* orthorhombic PbPdS (space group Pca2_1): MS2 (remark: doubtful: it includes the strain energy of another functional's geometry) heat of formation -0.35 eV atom⁻¹
* Ti2AlInN (space group P2/m), 1 + 1 superlattice: r2SCAN average volume per atom 15.4 Å^3/atom
* full-Heusler Co2FeGe: PBEsol+SOC total magnetic moment per atom 1.37 μB per atom [expt.: saturation moment per atom = 1.525 μB (polycrystal, magnetometry)]
* In8BiSb (space group P-3m1), 2 + 2 superlattice: HSE06 (remark: doubtful: it includes the strain energy of another functional's geometry) heat of formation 0.03 eV atom⁻¹
* ZrTa3Sn2 (space group Fmm2): LAK (remark: doubtful: it includes the strain energy of another functional's geometry) heat of formation 0.17 eV atom⁻¹
* tetragonal CoNiPt4 (space group P4/nmm): HSE06 total magnetic moment per atom 0.75 μB per atom
* monoclinic RhV2 (space group C2/m): PBEsol elastic-constant Debye temperature TD 436.2 K
* Cu2SiGeAs2S2 (space group R3m), 1 + 1 superlattice: PBEsol average volume per atom 19.3 Å^3/atom
* tetragonal BiBr2O2Sm (space group P4mm), 1:1 superlattice: rev-vdW-DF2 heat of formation -2.11 eV atom⁻¹
* GeP, sheet: rVV10 CBM depth below vacuum 4.73 eV
* V5Cu (space group P4/mmm): r2SCAN average volume per atom 13.0 Å^3/atom
* tetragonal KNaTe (space group P4/nmm): PBEsol elastic-constant Debye temperature TD 182.5 K
* tetragonal ordered Sc0.5In0.5N (space group P-42_1m), 2:2 superlattice: PBEsol calculated E_gap 1.52 eV
* tetragonal AlCuNSr (space group P4/nmm): PBEsol average volume per atom 16.9 Å^3/atom
* monoclinic BaBi2CaPt4Sb2 (space group P2_1/m), 2:2 superlattice: PET-MAD-S 1.6 (machine-learned potential) average volume per atom 24.6 Å^3/atom
* B1 scandium mononitride: PET-OMat-S (machine-learned potential) compression modulus 196 GPa [expt.: bulk modulus = 221 GPa (powder, synchrotron XRD in a diamond anvil cell to 53.9 GPa)]